Computed values

[GFN1-xTB (tight binding)] W2MoReSe8 in Imm2, +2% biaxial strain in the (010) plane (remark: doubtful: it relaxed to a cell whose proportions differ from the given one's by over 8%): calculated electronic band gap = 0.00 eV
[MS1] hexagonal CeLi2Zn3 in #191: calculated electronic band gap = 0.00 eV
[hybrid DFT (HSE06)] orthorhombic Hf5Pb in #65: calculated electronic band gap = 0.00 eV
[mTASK] monoclinic NaTaI6 in #12, biaxial ε∥ = -1%, (010) plane: calculated electronic band gap = 1.82 eV
[mBEEF] MnN in I4/mmm, +1% biaxial strain in the (100) plane: calculated electronic band gap = 0.00 eV
[hybrid DFT (HSE06)] rhombohedral MgHg3S4 in #160: calculated electronic band gap = 0.95 eV
[mBEEF] tetragonal TiMnFe2Ir2Al2 in #115: calculated electronic band gap = 0.00 eV
[r2SCAN0] Sn4SeS3 in P-1: calculated electronic band gap = 1.37 eV [measured: SnS0.75Se0.25 (alloy, orthorhombic, Pnma): smallest direct gap = 1.2 eV (film, UV-Vis transmission)]
[r2SCANh] pyrochlore Bi2Sn2O7 in Fd-3m: calculated electronic band gap = 3.81 eV [measured: Bi2Sn2O7 (phase not stated): optical gap = 2.75 eV (Tauc plot, hydrothermal powder, UV-vis diffuse reflectance)]
[mBEEF] rhombohedral La6IrO12 in #148, biaxial ε∥ = +2%, (0001) plane: calculated electronic band gap = 0.95 eV
[PBEsol+SOC] MoCo4Ga3 in P4/mmm: calculated electronic band gap = 0.00 eV
[evGW@r2SCAN] hexagonal RbLiWO4 in #173: calculated electronic band gap = 7.67 eV